First-principles data

Ni3B2 (space group Fm-3m) | a learned potential, on a structure that the potential relaxed and DFT didn't | volume after relaxation with a machine-learning interatomic potential instead of DFT 8.46 Å³ per atom | MLIP formation energy (MLIP-relaxed structure, no DFT relaxation) -0.219 eV per atom | MLIP energy above competing phases (MLIP-relaxed structure, no DFT relaxation) 59 meV atom⁻¹
MnSb2O6 (space group P-31m) | r2SCAN | net magnetic moment μ 0.00 μ_B/atom [experimental value: saturation moment per atom 0.5444 μB (powder, in a saturating field, 2.4 K, pulsed-field magnetisation up to 25 T)]
Li2FeGaO4 (space group I-42m) | HSE06 | calculated energy gap 4.25 eV
VAgF7 (space group Imma) | r2SCAN+U | volume 15.7 Å³ per atom
Mg2GeO4 (space group Fd-3m) | an optimally tuned hybrid with spin-orbit coupling | calculated energy gap 6.64 eV [experimental value: Mg2GeO4 (spinel, Fd-3m): optical gap 5.1 eV (film, spectroscopic ellipsometry)]
MnLiF3 (space group P-1) | r2SCAN | D_calc 3.48 g/cm^3 | ΔE vs. competing phases 36 meV atom⁻¹ | atomisation energy per atom 4.46 eV per atom
HgCsI3 (space group P2_1/c) | r2SCAN+rVV10 | E_form -0.93 eV per atom
CoCrS2 (space group R3m) | r2SCAN+rVV10 | maximum local magnetic moment 2.84 μ_B | spontaneous magnetization 0.18 T | magnitude of the spin polarisation P at the Fermi energy 100 % | E(lowest non-FM order) − E(FM) -14.5 meV per magnetic atom
ReCo3O6 (space group P-1) | r2SCAN+U | volume 11.0 Å³ per atom
Zn4MnMg (space group F-43m) | r2SCAN | volume 15.1 Å³ per atom
Pt3KO6 (space group Cmmm) | r2SCAN (remark: the magnetic order is undecided) | maximum local magnetic moment 0.20 μ_B | spontaneous magnetization 0.06 T | magnitude of the spin polarisation P at the Fermi energy 44 % | E(lowest non-FM order) − E(FM) 2.4 meV per magnetic atom
γ-lithium aluminate | r2SCAN | D_calc 2.63 g/cm^3 | ΔE vs. competing phases 14 meV atom⁻¹ [experimental value: density 2.61 g/cm³ (γ, theoretical (X-ray) density, from crystallographic data)]